Computed values

Compound, Symmetry, System, Method, Remark, Result, experimental value
NaCuZrS₃, "Cmcm, no. 63", "Co(Cu), 1 of 6 replaced", hybrid DFT (HSE06), -, calculated widest gap in the density of states around E_F 1.320 eV; calculated energy gap between occupied and unoccupied states 1.320 eV; total magnetization of the cell 2 μ_B; largest single-site spin moment (m_max) 1.924 μ_B, "undoped NaCuZrS3 (Cmcm): band gap 1.4 eV (powder, diffuse reflectance)"
corundum-type In₂O₃, "R-3c, no. 167", "Pd(In), 1 of 12 replaced", DFT (r2SCAN), -, calculated widest gap in the density of states around E_F 1.377 eV; calculated energy gap between occupied and unoccupied states 0.000 eV, "undoped In2O3 (corundum (α), R-3c): optical gap 3.7 eV"
Zn7S6Se, Imm2, -, hybrid DFT (HSE06), -, calculated widest gap in the density of states around E_F 3.019 eV; calculated energy gap between occupied and unoccupied states 3.019 eV, -
YScGe2O7, C2, -, mBJ, -, calculated widest gap in the density of states around E_F 6.195 eV; calculated energy gap between occupied and unoccupied states 6.195 eV, -
FrAuSe, Cmcm, -, revPBE0, -, calculated widest gap in the density of states around E_F 3.208 eV; calculated energy gap between occupied and unoccupied states 3.208 eV, -
Sc3Ga3Al2N8, P-4, "neutral Sc-on-Ga antisite (site 2 of 2), 32-atom cell", DFT (LDA), -, calculated widest gap in the density of states around E_F 2.885 eV; calculated energy gap between occupied and unoccupied states 2.885 eV, -
MgCd₂HgSe₄, "I-42m, no. 121", "Bi(Mg), 1 of 4 replaced", optB86b-vdW, -, calculated widest gap in the density of states around E_F 0.562 eV; calculated energy gap between occupied and unoccupied states 0.000 eV, -
MgCd3Sn2O6, Pm, "neutral Cd-on-Sn antisite (site 2 of 2), 24-atom cell", r2SCAN0+SOC, -, calculated widest gap in the density of states around E_F 2.136 eV; calculated energy gap between occupied and unoccupied states 2.136 eV, -
Mg₂CdSe₃, "Cc, no. 9", "P(Se) (site 2 of 3), 1 of 18 replaced", DFT (r2SCAN), -, calculated widest gap in the density of states around E_F 1.649 eV; calculated energy gap between occupied and unoccupied states 0.556 eV, -
Cd7Se5Te2, R3m, -, hybrid DFT (HSE06), -, calculated widest gap in the density of states around E_F 0.927 eV; calculated energy gap between occupied and unoccupied states 0.927 eV, -
GeS₂O₈, "C2/m, no. 12", -, DD-r2SCANH, -, calculated widest gap in the density of states around E_F 8.405 eV; calculated energy gap between occupied and unoccupied states 8.405 eV, -
AgNCO, "Cmcm, no. 63", -, DFT (LDA), -, calculated widest gap in the density of states around E_F 1.837 eV; calculated energy gap between occupied and unoccupied states 1.837 eV, optical gap 4.0 eV (optical)
two-layer pseudowollastonite (CaSiO3), C2/c, "Nb substituting for Si (site 1 of 2), 1 in 6", DFT (r2SCAN), -, calculated widest gap in the density of states around E_F 3.257 eV; calculated energy gap between occupied and unoccupied states 1.466 eV, -
FrIBrCl, "R3m, no. 160", "Se(I), 1 of 8 replaced", PBE0, doubtful, calculated widest gap in the density of states around E_F 1.994 eV; calculated energy gap between occupied and unoccupied states 1.994 eV, -
LiCN₄H₂O, -, "Si(C) in a sheet, 1 of 4 replaced", DFT (PBEsol), doubtful: the cell isn't fully relaxed, calculated widest gap in the density of states around E_F 3.152 eV; calculated energy gap between occupied and unoccupied states 3.152 eV, -
scheelite-type YVO₄, -, -, hybrid DFT (HSE06), -, calculated widest gap in the density of states around E_F 4.346 eV; calculated energy gap between occupied and unoccupied states 4.346 eV, YVO4 (I41/amd): band gap 3.7 eV (host lattice of activated phosphor)
Ga₃P₂As, "P6₃mc, no. 186", "V(P)⁰ (site 1 of 2), supercell size: 36 atoms", M08-SO, doubtful, calculated widest gap in the density of states around E_F 0.356 eV; total magnetization of the cell 1 μ_B, -
ordered LiCl₀.₇₅Br₀.₂₅, "Pm-3m, no. 221", "Hg(Li) (next to 6 Cl), 1 of 16 replaced", hybrid DFT (HSE06), -, calculated widest gap in the density of states around E_F 3.004 eV; calculated energy gap between occupied and unoccupied states 1.029 eV; total magnetization of the cell 1 μ_B; largest single-site spin moment (m_max) 0.458 μ_B, -
HgPb₂Br₄, "C2/m, no. 12", -, SCAN0, -, calculated widest gap in the density of states around E_F 3.092 eV; calculated energy gap between occupied and unoccupied states 3.092 eV, -
CdSn₅O₆, "P1, no. 1", "Tl(Sn) (site 3 of 5), 1 of 15 replaced", HSE06+D3(BJ), -, calculated widest gap in the density of states around E_F 0.739 eV; calculated energy gap between occupied and unoccupied states 0.000 eV, -
InAl₃PAs₃, "Pmm2, no. 25", -, hybrid DFT (HSE06), -, calculated widest gap in the density of states around E_F 1.913 eV; calculated energy gap between occupied and unoccupied states 1.913 eV, -
MgAl₂O₄, "I4₁/amd, no. 141", "Au(Al), 1 of 8 replaced", DFT (r2SCAN), doubtful, calculated widest gap in the density of states around E_F 2.127 eV, -
y-Y₂Si₂O₇, -, "Sc(Y), 1 of 8 replaced", SOGGA11-X, -, calculated widest gap in the density of states around E_F 9.124 eV; calculated energy gap between occupied and unoccupied states 9.124 eV, -
SnGe2As4, P-42m, -, hybrid DFT (HSE06), -, calculated widest gap in the density of states around E_F 0.580 eV; calculated energy gap between occupied and unoccupied states 0.580 eV, -
Sr₂GeO₄, "P2₁/c, no. 14", "Bi(Sr) (8-fold site), 1 of 8 replaced", hybrid DFT (HSE06), -, calculated widest gap in the density of states around E_F 2.804 eV; calculated energy gap between occupied and unoccupied states 1.631 eV; total magnetization of the cell 1 μ_B, -
ZrVSi₂O₇, "C2, no. 5", "Vac(O)⁰ (site 3 of 4), supercell size: 33 atoms", EV93, -, calculated widest gap in the density of states around E_F 0.839 eV; calculated energy gap between occupied and unoccupied states 0.839 eV, -
PbAl₂ZrO₆, "R3, no. 146", "Zr(Pb)⁰, supercell size: 70 atoms", DFT (LDA), -, calculated widest gap in the density of states around E_F 2.878 eV; calculated energy gap between occupied and unoccupied states 0.000 eV, -
ordered In₀.₆Al₀.₄P, "C2, no. 5", "Ga(In) (site 1 of 2), Ga doping level: 16.7%", DD-PBE0, -, calculated widest gap in the density of states around E_F 2.214 eV; calculated energy gap between occupied and unoccupied states 2.214 eV, "In0.6Al0.4P (alloy, P63mc): band gap 2.23 eV (nanostructure, 300 K, photoluminescence)"
Cu₂HgO₄, "I4₁/amd, no. 141", -, hybrid DFT (HSE06), -, calculated widest gap in the density of states around E_F 2.091 eV; calculated energy gap between occupied and unoccupied states 2.091 eV, -
cubic SnO₂, "Pa-3, no. 205", "Te(Sn), 1 of 8 replaced", SOGGA11-X, -, calculated widest gap in the density of states around E_F 4.087 eV; calculated energy gap between occupied and unoccupied states 4.087 eV, "undoped SnO2 (rutile, P42/mnm): band gap 3.7 eV (0 K)"
Sn3GeS3Se5, Pm, "Cl substituting for Se (site 1 of 5), 1 in 10", HSE06+D3(BJ), -, calculated widest gap in the density of states around E_F 0.972 eV; calculated energy gap between occupied and unoccupied states 0.000 eV, -
SrBi₂ZrO₆, "R3, no. 146", "Bi(Sr)⁰, supercell size: 40 atoms", r2SCAN0, doubtful, calculated widest gap in the density of states around E_F 2.537 eV, -